DFT-PBE run on ordered Ga₀.₇₅Al₀.₂₅P₀.₇₅As₀.₂₅ in Cm finished: unit-cell parameter a = 7.867 Å, b lattice parameter = 7.868 Å, lattice parameter c = 6.812 Å, density = 3.897 g/cc, avg. NN distance r_NN = 2.394 Å, interaxial angle β in the conventional cell = 125.3 deg
PBE+U run on CuAuClI in Pmm2 finished: volume = 27.7 Å^3/atom
DFT-PBE run on cubic TeZn, under biaxial strain of -0.75% in the (001) plane finished: volume = 29.3 Å^3/atom; vs expt.: unstrained TeZn (F-43m): volume 28.22 Å³/atom (diffraction)
GLLB-SC run on ordered W₀.₅Mo₀.₅Te₂ in P6̄m2 finished: calculated band gap = 1.10 eV